## Ti2CoAl3 [P63/mmc]
GAM results
magnetic moment: 0.3 μB/atom

## VRuFe2 [P4/mmm, no. 123]
revTPSS results
remark: doubtful
magnetic moment: 0.7 μB/atom

## L12 FePt3 [Pm-3m], -0.8% biaxial strain in the (001) plane
GGA-PBEsol results
remark: not the ground state
magnetic moment: 1.1 μB/atom
observed: unstrained Fe0.25Pt0.75 (alloy, Fm-3m): saturation moment per atom = 0.94 μB (4.2 K, magnetization)

## Fe6O [P-31m]
HSE results
magnetic moment: 2.6 μB/atom